Ru5Au in P4/mmm, at the lattice parameters of Pt5Au; PET-OMat-S (machine-learned potential); elastic constant C44 69.80 GPa; Poisson's ratio (Hill average) 0.273; longitudinal speed of sound in a polycrystal 4.621 km/s; transverse speed of sound in a polycrystal 2.582 km/s; elastic Debye temperature 339.9 K
Cu; r2SCAN meta-GGA; elastic constant C44 91.83 GPa; Poisson's ratio (Hill average) 0.343; longitudinal speed of sound in a polycrystal 5.104 km/s; transverse speed of sound in a polycrystal 2.495 km/s; elastic Debye temperature 370.1 K; vs observed: C44 = 75.7 GPa (fcc), Poisson's ratio = 0.346, longitudinal speed of sound = 4760 m/s, or 4.76 km/s (298 K, annealed), transverse speed of sound = 2.26 km/s (polycrystal, 293 K), Debye temperature = 315 K (fcc)
Cr3Ru4Zn in R-3m; PET-OMat-S (machine-learned potential); elastic constant C44 68.63 GPa; Poisson's ratio (Hill average) 0.336; longitudinal speed of sound in a polycrystal 5.803 km/s; transverse speed of sound in a polycrystal 2.883 km/s; elastic Debye temperature 406.8 K
MgMnCu4Zn2 in P4/mmm; PET-OMat-S (machine-learned potential); elastic constant C44 76.02 GPa; Poisson's ratio (Hill average) 0.361; longitudinal speed of sound in a polycrystal 4.445 km/s; transverse speed of sound in a polycrystal 2.070 km/s; elastic Debye temperature 292.0 K
Zr4NiGaN2 in P-6m2; PET-OMat-S (machine-learned potential); elastic constant C44 73.30 GPa; Poisson's ratio (Hill average) 0.291; longitudinal speed of sound in a polycrystal 5.879 km/s; transverse speed of sound in a polycrystal 3.189 km/s; elastic Debye temperature 424.3 K
MgHg2Zn2Se5 in I-4m2; PET-OMAD-S (machine-learned potential); elastic constant C44 23.26 GPa; Poisson's ratio (Hill average) 0.354; longitudinal speed of sound in a polycrystal 3.527 km/s; transverse speed of sound in a polycrystal 1.678 km/s; elastic Debye temperature 190.8 K
Hf3Pd5 in P4/mmm; PET-OMAD-S (machine-learned potential); elastic constant C44 55.72 GPa; Poisson's ratio (Hill average) 0.363; longitudinal speed of sound in a polycrystal 4.125 km/s; transverse speed of sound in a polycrystal 1.910 km/s; elastic Debye temperature 250.0 K
Mg4AlGaO7 in P63/mmc; SevenNet-0 (machine-learned potential); elastic constant C44 50.82 GPa; Poisson's ratio (Hill average) 0.349; longitudinal speed of sound in a polycrystal 7.701 km/s; transverse speed of sound in a polycrystal 3.712 km/s; elastic Debye temperature 553.6 K